HSE06@PBE run on cuprite-type Ag2O finished: calculated band gap = 1.22 eV; vs observed: band gap 1.2 eV
GGA-PBE run on hexagonal ZrSiC2 [P6_3mc], (10-10) slab, 5.7 Å film finished: calculated band gap = 0.22 eV
HSE06@PBE run on orthorhombic In3P2As [Imm2], (010) slab, 18.9 Å film finished: calculated band gap = 1.19 eV
HSE06@PBE run on hexagonal Na6ZnS4 [P6_3mc] finished: calculated band gap = 3.23 eV; vs observed: band gap 3.47 eV (diffuse reflectance)
MS2 run on InAs, (10-10) film, about 8 Å thick finished: calculated band gap = 0.93 eV
r2SCAN meta-GGA run on CdZn2Te3 [I-4m2], (100) surface, 4.4 Å film finished: calculated band gap = 2.43 eV
r2SCAN+D3(BJ) run on monoclinic MoSeTe [P2_1/m] finished: calculated band gap = 0.00 eV
DFT-LDA run on tetragonal KAuCl4 [I4/mcm] finished: calculated band gap = 1.32 eV
revPBE run on WNi4 [I4/m], (110) surface, 12.0 Å film finished: calculated band gap = 0.00 eV
PBE0@PBE run on cubic SrZrO3 finished: calculated band gap = 5.88 eV
HSE06 hybrid DFT run on tetragonal YBi2O4Br [P4/mmm] finished: calculated band gap = 2.35 eV
HSE06@PBE run on monoclinic GaAl4As5 [Cm], (010) slab, 4.0 Å film finished: calculated band gap = 2.58 eV